First-principles data

Formula	Symmetry	System	Method	Remark	Result	experiment
C1 Ge1 Sn2(11$\bar{2}$0) surface	R3m	t$_{film}$ = 6.0 Å	RPBE	-	conduction band minimum below the vacuum level 4.1 eV	-
B1 SrO	-	neutral Sr self-interstitial, 32 atoms per supercell	DFT-PBE	doubtful	total spin moment m$_s$ of the cell 0.448 Bohr magnetons; largest atomic spin magnetic moment 0.018 Bohr magnetons	-
Ge2 Ru2 Th1	I4/mmm	-	DFT (r2SCAN)	-	atomic volume 18 Å³/atom	-
As4P3I3	Cm	-	DFT (LDA)	-	average DOS within approximately ±0.2 eV of the Fermi level 0.347 states/eV per atom	-
β-Ga$_2$O$_3$(100) surface	-	t$_{film}$ = 6.1 Å	RPBE	doubtful: it includes the strain energy of another functional's geometry	surface energy σ 0.3 J m-2	-
C2 Ge1 Si3	Imm2	-	RPBE+D3	-	computed E$_g$ 0.0 eV	-
w-BN(11$\bar{2}$0) surface	P6$_3$mc	t$_{film}$ = 7.6 Å	DFT-PBE	-	computed direct band gap 4.229 eV	BN (hexagonal (h-BN), P63/mmc): smallest direct gap = 6.45 eV (film, doped, 300 K, photocurrent excitation spectroscopy)
VSe2	P-3m1	sheet, 4 layers	PBE+D3(BJ)	not the ground state	WF 5.0 eV	VSe2 (P-3m1): work function = 5 eV (film, 1 layer, 300 K, synchrotron photoemission)
As1 Ge1 Mg1 P1	R3m	-	PET-OMat-S (machine-learned potential)	-	lowest q = 0 optical phonon frequency ν$_{opt}$ (minus sign if imaginary) 59.35 cm-1	-
Ca	-	thin film exposing the (110) face, approx. thickness 14 Å, Sr instead of the outermost Ca	AM05	-	average DOS within approximately ±0.2 eV of the Fermi level 1.430 states/eV per atom	-
C1 Nb1 Ta1	P2/m	neutral vacancy on the Ta sublattice, 24-atom supercell, elemental reference states	SevenNet-0 (machine-learned potential)	-	E$_{form}$ 3.9 eV	-
Fe2Co	Fmmm	-	DFT (r2SCAN)	-	net magnetic moment μ 2.4 Bohr magnetons per atom	-
Ni4 Rh1	Immm	-	DFT-PBEsol	-	average DOS within approximately ±0.4 eV of the Fermi level 1.526 states/eV per atom; spin polarization around the Fermi energy -41.81 %; largest atomic spin magnetic moment 0.674 Bohr magnetons	-
C1 Ge1 Si2(110) surface	I$\bar{4}$2d	t$_{film}$ = 8.8 Å	HSE03	-	computed direct band gap 0.563 eV	-
Bi1 Sb1 Se1 Te2	C2/m	atomically thin sheet, thickness 1 layer	PBEsol+D3(BJ)	-	IP 5.1 eV	-
cuprite Cu$_2$O(111) surface	-	t$_{film}$ = 12.2 Å	DFT-PBEsol	-	IP 4.8 eV	ionisation energy = 5.54 eV (cuprite, simple cubic, (111) face, 300 K, photoemission with 6 eV laser light)